Formula; Symmetry; Case; Method; Average volume per atom [Å3/atom]; observed
Ca7PbTi8O24; I-4m2, tetragonal; -; HSE06; 11.2; -
GaSiSe; R-3m, rhombohedral; -; PBEsol; 23.3; -
Be2Si2AsP3; C2, monoclinic; -; HSEsol; 16.9; -
FeHf14ZrO32; P1, triclinic; -; r2SCAN; 11.5; -
Bi8CuSi7O28; P1, triclinic; -; r2SCANh; 13.5; -
BiCu8Ga7O16; P1, triclinic; -; r2SCAN; 12.3; -
NaBaSn; Imm2, orthorhombic; -; r2SCAN; 35.2; -
LiMg5In4; P-1, triclinic; -; r2SCAN; 22.1; -
Y5HfN6; C2/m, monoclinic; -; r2SCAN+rVV10; 13.9; -
ScAsSe; Pnma, orthorhombic; -; r2SCAN; 19.8; -
Cu12Nb3AsTe16; I-43m, cubic; -; HSEsol; 26.3; -
TiRh2Sn2; Pmmn, orthorhombic; -; r2SCAN; 18.4; -
Ta2Ni3Ru3; P-6m2; -; r2SCAN; 13.4; -
La8In23; P4/mmm, tetragonal; nonmagnetic calculation; r2SCAN; 27.8; -
La3SnO; Pm-3m, cubic; -; r2SCAN+rVV10; 25.5; -
α-Cs2MoO4; -; -; r2SCAN; 23.2; volume = 23.15 Å³/atom (diffraction)
Sr3SiO5; I4/mcm; -; r2SCAN; 14.2; Sr3SiO5 (P4/ncc): volume = 14.45 Å³/atom (diffraction)
ZrNbTe4; C2/m; -; rev-vdW-DF2; 27.9; -
La36CrW5O72; P-1, triclinic; -; r2SCAN; 16.0; -
BaTm2Se4; Pnma, orthorhombic; -; r2SCAN+rVV10; 27.7; volume = 27.75 Å³/atom (110 K, diffraction)
EuGdCuO4; I4mm, tetragonal; -; r2SCAN+U+rVV10; 12.7; -
Zn2SiO4-III; -; -; r2SCANh; 12.3; Zn2SiO4 (R-3): volume = 12.52 Å³/atom (diffraction)
CrVO4-type InPO4; -; -; r2SCAN+rVV10; 12.0; volume = 11.75 Å³/atom (diffraction)
NbCo6Al5; Cmmm; -; r2SCAN; 12.0; -
Cu2ZnSiTeSe3; Cm, monoclinic; -; r2SCAN; 22.4; -
Ba2Pt3; Cmce, orthorhombic; -; r2SCAN; 25.2; -
Zr2Be2Pb; P4/mbm, tetragonal; -; r2SCAN; 17.1; -
Hf4Co2Cd5; P2/m; -; r2SCAN; 19.5; -
Al2IrO6; P42/mnm; -; r2SCAN; 9.5; -
Ti2WO6; P-31m, trigonal; -; r2SCAN+U+rVV10; 10.6; -
NH4Be2(BO3)F2; R3, rhombohedral; -; r2SCAN+rVV10; 8.2; -
KNaSrNb6Cl18; R3, rhombohedral; -; HSE06; 24.8; -